First-principles data

| compound | symmetry | case | theory | remark | calculated bandgap energy [eV] | expt. |
|---|---|---|---|---|---|---|
| ZnMo2Ti3 | - | thin (101)-oriented layer, roughly 9 Å in thickness, a {310} face of the cubic parent, outermost titanium substituted with zirconium | DFT-HSE06 | - | 0.0 | - |
| rhombohedral SnPbSe2(11-20) slab | R-3m, rhombohedral | thickness t = 10.6 Å | DFT-PBEsol | - | 0.0 | - |
| rhombohedral Ga4HgSb4Te(11-20) slab | R3m, rhombohedral | thickness t = 4.4 Å | DFT-HSE06 | - | 1.6 | - |
| ScZr7 | Immm | - | N12 | - | 0.0 | - |
| wurtsalt ZnZrN2 | P3m1 | (11-20) surface, 8.2 Å film | r2SCAN+rVV10 | - | 2.5 | - |
| HfTaSeTe3 | Pm | - | DFT-HSE06 | - | 0.0 | - |
| tetragonal Al8Ti | I4/mmm, tetragonal | - | DFT (LDA) | - | 0.0 | - |
| TiCoPtGa | - | (100) film, about 10 Å thick, with Pb for the outermost Ga | HISS | - | 0.0 | - |
| LiNi2Si | Fm-3m | (110) surface, 7.7 Å film | HISS | - | 0.0 | - |
| monoclinic Au3Pd4Ta2 | C2/m, monoclinic | - | DFT-HSE06 | - | 0.0 | - |
| cubic BiNiLa | F-43m, cubic | - | DFT-HSE06 | - | 0.6 | - |
| tetragonal ZnPtRhTi(100) slab | I-4m2, tetragonal | thickness t = 8.0 Å | HISS | - | 0.0 | - |
| trigonal Ge2Si(10-10) slab | P-3m1, trigonal | H-capped slab of thickness 13.7 Å | DFT-HSE06 | - | 1.4 | - |
| titanium dioxide-II(110) slab | Pbcn, orthorhombic | thickness t = 7.0 Å | DFT-r2SCAN | - | 3.3 | TiO2 (Pbcn): band gap 3.18 eV (powder, nanostructure, valence-loss EELS and UV-VIS diffuse reflectance) |
| trigonal AlGaPAs | P3m1, trigonal | - | DFT-HSE06 | - | 1.9 | - |
| orthorhombic CdMgTe2 | Fdd2, orthorhombic | - | r2SCAN+D3(BJ) | - | 2.1 | - |
| monoclinic GaZn2Ag8 | C2/m, monoclinic | - | DFT-PBEsol | - | 0.0 | - |
| tetragonal AlCr2V3 | P4/mmm, tetragonal | - | DFT-HSE06 | - | 0.0 | - |
| tetragonal NiPd4Mg5 | P4/mmm, tetragonal | - | DFT-HSE06 | - | 0.0 | - |
| orthorhombic NiHf3Ge2(100) slab | Pnma, orthorhombic | thickness t = 10.6 Å | MVS | - | 0.0 | - |
| La5Ir2 | C2/c | - | OFR2 | - | 0.0 | - |
| tetragonal Cu5Ag2(101) slab | I4/mmm, tetragonal | thickness t = 8.2 Å | DFT-HSE06 | - | 0.0 | - |
| monoclinic AgLi5O4 | C2/m, monoclinic | - | DFT-HSE06 | doubtful: two programs disagree under PBEsol | 3.1 | - |
| tetragonal Al4Ca(100) slab | I4/mmm, tetragonal | thickness t = 8.6 Å | DFT-HSE06 | - | 0.0 | - |
| orthorhombic MoPAs(010) slab | Cmc21, orthorhombic | thickness t = 17.2 Å | DFT-PBEsol | - | 0.0 | - |
| monoclinic CdTlRbSe2(010) slab | C2/m, monoclinic | thickness t = 8.8 Å | HISS | - | 2.8 | - |
| monoclinic AuLa2P2O(110) slab | C2/m, monoclinic | thickness t = 8.0 Å | DFT-HSE06 | - | 0.8 | - |
| Cu3AgZn2Si2Te8 | C2 | - | B3PW91 | - | 1.3 | - |
| monoclinic Ag2MgGeSe4 | C2, monoclinic | - | DFT-HSE06 | - | 1.6 | - |
| TaSiTe | P4/nmm | sheet, 2 layers | HSE06+D3(BJ) | - | 0.0 | - |
| TaBSe | R-3m | sheet, 1 layer | HSEsol | - | 0.0 | - |
| tetragonal GaIrZr4(100) slab | I422, tetragonal | thickness t = 13.2 Å | DFT-r2SCAN | - | 0.0 | - |